Simulation summary

In2S3 in Pm
functional: hybrid DFT (HSE06)
calculated band-gap energy: 2.01 eV
experiment: In2S3 (beta, tetragonal, I41/amd): band gap 2.0 eV (single crystal, optical absorption)

HfSeS in F-43m
functional: DFT (r2SCAN)
calculated band-gap energy: 0.67 eV

La₃AgSiSe₇ in P6₃, No. 173
functional: r2SCAN+rVV10
calculated band-gap energy: 1.89 eV

(H₃O)GeCl₃ in R3, No. 146
functional: hybrid DFT (HSE06)
calculated band-gap energy: 4.92 eV

MgCdTi2O6 in R3
functional: hybrid DFT (HSE06)
calculated band-gap energy: 4.90 eV

BaAuAs in Cmcm
functional: r2SCAN+rVV10
calculated band-gap energy: 0.00 eV

inverse spinel MgIn₂S₄ in Imma, No. 74
functional: hybrid DFT (HSE06)
calculated band-gap energy: 2.04 eV

CsPtBr₃ in C2/m, No. 12
functional: hybrid DFT (HSE06)
calculated band-gap energy: 2.85 eV